First-principles data

Formula  Symmetry  Case  Method  Remark  Result  experiment
AlInO3  R3c  -4.5% uniaxial strain along [11-20], other dimensions held  PBE+D3  -  calculated band gap 2.85 eV  -
Sr3AlAs3  Cmce, orthorhombic  -1.5% uniaxial strain parallel to [100]  r²SCAN  -  hole effective mass mh* harmonically averaged over directions 0.531 mₑ; strain energy per atom 1.599 meV per atom; tension-positive uniaxial stress -1.154 GPa  -
barium manganate(V)  R-3m, rhombohedral  -  HSE  -  largest atomic spin magnetic moment 1.785 μ_B  -
ordered CsGeCl1.5Br1.5  P-4m2, tetragonal  -  HSE  -  calculated band gap 1.38 eV  -
TaSi2CGe2  P3m1, trigonal  -  GGA-PBEsol  -  calculated density 7.066 g/cm3; mean distance to the closest neighbouring atom 2.190 Å; a-axis lattice constant 3.085 Å; lattice parameter c 11.25 Å; mean bond length between the Ta site and its 10 nearest neighbours 2.914 Å  -
ordered BaZr0.5Ti0.5O3  Fm-3m, cubic  +0.5% uniaxial strain parallel to [001]  GGA-PBEsol  -  calculated minimum direct band gap 2.315 eV  -
TaMoIr3Co3  Pm, monoclinic  -  r²SCAN  -  density of electronic states g(E) within roughly 0.2 eV on either side of the Fermi level 0.534 states/eV per atom; spin polarisation of the electronic states near the Fermi level 5.24 %; largest atomic spin magnetic moment 1.429 μ_B  -
smithsonite (ZnCO3)  R-3c  +1.6% biaxial strain in the (0001) plane  r²SCAN  -  cell volume per atom 9.5 Å³/atom  unstrained ZnCO3 (R-3c): volume 9.39 Å³/atom (diffraction)
HfMoP2  Imm2, orthorhombic  -1.6% uniaxial strain parallel to [001]  GGA-PBE  -  a-axis lattice constant 3.274 Å; unit cell dimension b 3.440 Å; lattice parameter c 11.39 Å; calculated density 8.709 g/cm3; mean distance to the closest neighbouring atom 2.503 Å; shortest bond length from Hf to its first coordination sphere 2.583 Å  -
W3Re  Immm, orthorhombic  -1.6% uniaxial strain parallel to [010]  PET-OMat-S (machine-learned potential)  -  strain energy per atom 4.761 meV per atom; tension-positive uniaxial stress -6.036 GPa  -
IrPt3Ni4Si8  Pm, monoclinic  -0.8% uniaxial strain parallel to [100]  GGA-PBEsol  -  calculated band gap 0.00 eV  -
ordered NiSi0.25Ge0.75  Pm, monoclinic  -  WC  -  density of electronic states g(E) within roughly 0.2 eV on either side of the Fermi level 0.283 states/eV per atom  -
YScGe  I4/mmm, tetragonal  -  PET-OMat-S (machine-learned potential)  -  cell volume per atom 23.4 Å³/atom  -
GeBi2Sb2Te7  P3m1, trigonal  -  LDA  doubtful: it includes the strain energy of another functional's geometry  formation energy -0.16 eV atom⁻¹  -
SrFe3O4  R-3c, rhombohedral  -  PBE+U  -  cell volume per atom 12.9 Å³/atom  -
KBiTe2  R-3m  on the lattice of TlBiTe2  PW91  -  modulus of rigidity (Hill average) 15.70 GPa; polycrystalline Young's modulus (Hill) 40.41 GPa; elastic constant C11 56.39 GPa; elastic constant C12 17.12 GPa; elastic constant C13 24.19 GPa  -